First-principles data

## KNb₃O₈ in Cmcm, no. 63, on the r2SCAN structure
HSE06 hybrid DFT results
calculated VBM–CBM gap: 4.11 eV
expt.: optical gap = 3.06 eV (solid-state synthesis, photocatalyst powder)

## C14 GdRu₂
r2SCAN meta-GGA results
spin magnetic moment of Gd: 7.19 μB
spin magnetic moment of Ru: 0.70 μB

## defect chalcopyrite ZnIn₂Te₄
vdW-DF-cx results
cell volume per atom: 33.0 Å3/atom

## Rh₂O₃ in R3̄c, no. 167
r2SCAN meta-GGA results
formation energy per atom: -0.88 eV atom⁻¹
expt.: Rh2O3 (phase not stated): formation enthalpy = -91.5 kcal/mol, or -0.794 eV/atom (298 K)

## GdFe₃(BO₃)₄ in R32, no. 155
PBE+U results
elastic constant C33: 189 GPa
elastic constant C44: 43.1 GPa
elastic constant C66: 65.7 GPa

## Pb₂Nb₂O₃(SeO₃)₄ in C2/c, no. 15
vdW-DF3-opt2 results
a-axis length: 26.696 Å
lattice parameter b: 7.014 Å
c-axis lattice parameter: 7.677 Å
unit cell parameter beta: 93.97 deg

## C15 HfV2 in Fd-3m
optB88-vdW results
cell volume per atom: 16.1 Å3/atom
expt.: volume = 16.87 Å³/atom (diffraction)

## Zr₂InC MAX phase
BEEF-vdW results
elastic constant C33: 215 GPa
elastic constant C44: 74.0 GPa
elastic constant C66: 93.5 GPa

## RbOs2O6 in Fd-3m
optB88-vdW results
spin magnetic moment of Os: 0.00 μB

## K₂Si₂O₅ in Cc, no. 9
HSE06 hybrid DFT results
formation energy per atom: -2.61 eV atom⁻¹
expt.: formation enthalpy = -2508.7 kJ/mol (monoclinic, 298 K)

## LaOs4Sb12 in Im-3
r2SCAN+D4 results
magnetic moment: 0.00 μB per atom

## Th3P4-type La₃S₄
r2SCAN0 results
a-axis length: 8.739 Å
expt.: a = 8.724 Å (single crystal, 300 K)

## Sb₂O₅ in C2/c, no. 15
RPBE results
cell volume per atom: 12.5 Å3/atom
expt.: volume = 11.37 Å³/atom (diffraction)

## HfRh in Pm-3m
r2SCAN+D4 results
magnetic moment: 0.00 μB per atom

## Li2B4O7 in I41cd
DFT-LDA results
calculated VBM–CBM gap: 6.02 eV
expt.: optical gap = 7.3 eV (absorption edge)

## Ruddlesden-Popper Sr₂TiO₄ in I4/mmm, no. 139
rVV10 results
a-axis length: 3.921 Å
c-axis lattice parameter: 12.710 Å
expt.: a = 3.88, c = 12.6 Å (K2NiF4 type, X-ray diffraction)

## BiMg2VO6 in Pnma
HSEsol results
formation energy per atom: -2.38 eV atom⁻¹

## B2 YIr
r2SCAN0 results
spin magnetic moment of Ir: 0.49 μB

## alpha-Li₃N, on the r2SCAN structure
QSGW results
calculated VBM–CBM gap: 3.46 eV
expt.: band gap = 2.2 eV (300 K)

## PtAs2 in Pa-3
rev-vdW-DF2 results
a-axis length: 6.034 Å
expt.: a = 5.95 Å (C2 (pyrite type), diffraction)

## Na₂W₂O₇ in Cmce, no. 64
DFT-LDA results
formation energy per atom: -2.40 eV atom⁻¹
expt.: formation enthalpy = -574.8 kcal/mol (298 K)

## B2 TlCl, on the r2SCAN+rVV10 structure
HSE06 with spin-orbit coupling results
calculated E_g (direct): 2.56 eV
expt.: smallest direct gap = 3.42 eV

## Tl₂Te₃ in Cc, no. 9
DFT (PBE) results
formation energy per atom: -0.17 eV atom⁻¹
expt.: Tl2Te3 (C2/c): formation enthalpy = -90.2 kJ/mol (at 298 K, by electromotive force measurements)

## ZnAl2O4 spinel in Fd-3m
optB88-vdW results
incompressibility: 197 GPa
expt.: bulk modulus = 201.7 GPa (normal spinel, high-pressure powder X-ray diffraction)